Calculated properties

| Compound | Space group | System | measured | Functional | Remark | Result |
|---|---|---|---|---|---|---|
| trigonal FeCo$_{9}$Pt$_{2}$ | P3m1, trigonal | +3% biaxial (11-20) strain at constant perpendicular cell length | - | EAM (force field) | - | strain energy 25.30 meV/atom; average of the two in-plane principal stresses (tension taken as positive) 10.70 GPa |
| monoclinic CsGaSe$_{3}$ | Cc, monoclinic | - | - | DFT-PBEsol | - | m$_{e}$* 0.76 m_e |
| YMnTiSn2 | I-4m2 | - | - | MACE-MPA-0 (machine-learned potential) | - | bulk modulus 65 GPa |
| triclinic C$_{10}$H$_{10}$Br$_{2}$N$_{2}$ | P-1, triclinic | - | - | rVV10 | doubtful | orientationally averaged effective hole mass (harmonic average) 4.107 m_e |
| TiTa2NiAl8 | Pmm2 | - | - | PET-OMat-S (machine-learned potential) | without LO-TO splitting | ω$_{max}$(Γ) 373 1/cm |
| hexagonal Mg$_{3}$S$_{2}$Te | P6$_{3}$mc, hexagonal | - | - | DFT-HSE06 | - | mean atomic volume 25.9 Å³ per atom |
| monoclinic MoO$_{3}$ | Cc, monoclinic | - | MoO3 (orthorhombic alpha-MoO3, Pnma): smallest direct gap = 3.2 eV (nanostructure, diffuse reflectance spectroscopy) | DFT-PBEsol | doubtful: two programs disagree under PBEsol | calculated minimum direct energy gap 1.987 eV |
| triclinic IrPd$_{2}$Ge$_{4}$ | P-1, triclinic | - | - | DFT-r2SCAN | - | mean atomic volume 16.7 Å³ per atom |
| hexagonal Mn$_{2}$P | P6$_{3}$/mmc, hexagonal | - | - | PET-OMat-S (machine-learned potential) | - | lowest zone-centre optic mode frequency (negative when imaginary) 100.3 1/cm |
| orthorhombic BTe | Fmm2, orthorhombic | sheared by +3.38% between the [010] and [100] axes | - | rev-vdW-DF2 | - | strain energy 1.232 meV/atom; tangential stress 0.554 GPa |
| Cs2UO4 | I4/mmm | +1.5% biaxial strain in the (001) plane | - | DFT-r2SCAN | - | mean atomic volume 21.1 Å³ per atom |
| orthorhombic Li$_{2}$SnSe$_{2}$Te | Cmc2$_{1}$, orthorhombic | 0.5 GPa | - | PET-OMat-S (machine-learned potential) | - | mean atomic volume 28.0 Å³ per atom |
| orthorhombic PbMg$_{4}$S$_{3}$Se$_{2}$ | Imm2, orthorhombic | lattice parameters set to PbCd$_{4}$S$_{3}$Se$_{2}$ values | - | DFT-HSE06 | - | mean nearest-neighbour distance 2.604 angstrom; average Mg-site bond length (4 nearest neighbors) 2.587 angstrom |
| triclinic C$_{16}$H$_{10}$HgN$_{4}$O$_{2}$ | P-1, triclinic | 1 GPa | - | HSE06+D3(BJ) | - | calculated band gap E$_{g}$ 2.55 eV |
| Ga2SiGeO6 | P31m | at 12 GPa | - | DFT-HSE06 | - | m$_{e}$* 0.37 m_e |
| rhombohedral HgMg$_{3}$S$_{3}$Te | R3m, rhombohedral | - | - | PBEsol+D3 | - | mean atomic volume 25.2 Å³ per atom |
| hexagonal Hf$_{2}$S | P6$_{3}$/mmc, hexagonal | ε_[1-100] = -0.8%, uniaxial | - | WC | doubtful | electronic density of states near the Fermi level (within about 0.2 eV) 0.509 states/eV per atom |
| monoclinic Fe$_{5}$Sn | C2/m, monoclinic | ferromagnetically ordered | - | DFT-PBEsol | - | mean atomic volume 12.4 Å³ per atom |
| monoclinic LiFeBr$_{2}$I$_{2}$ | C2, monoclinic | - | - | r2SCAN+rVV10 | - | maximum site-projected spin moment 3.809 μB |
| hexagonal Ag$_{3}$Ge | P6$_{3}$/mmc, hexagonal | - | - | DFT-PBEsol | - | E$_{f}$ 0.06 eV atom⁻¹ |
| orthorhombic C$_{5}$H$_{5}$NO$_{3}$ | Pnma, orthorhombic | 4 GPa | - | SevenNet-0+D3(BJ) (machine-learned potential) | without LO-TO splitting | ω$_{max}$(Γ) 3322 1/cm |
| Mg2Si | Pnma | at 4 GPa | Mg2Si (Fm-3m) at ambient pressure: density = 1.9 g/cm³ | DFT-r2SCAN | - | cell length a 6.830 angstrom; b lattice parameter 4.104 angstrom; lattice constant c 7.850 angstrom; mass density 2.315 g cm⁻³; mean nearest-neighbour distance 2.638 angstrom; shortest bond length from Si to its first coordination sphere 2.582 angstrom |
| trigonal Co$_{6}$PtGe$_{4}$ | P3m1, trigonal | - | - | SevenNet-0 (machine-learned potential) | - | bulk modulus 135 GPa |
| rhombohedral CuInSn$_{2}$O$_{6}$ | R3, rhombohedral | ε_[11-20] = +1%, uniaxial | - | DFT-PBEsol | - | mean atomic volume 12.4 Å³ per atom |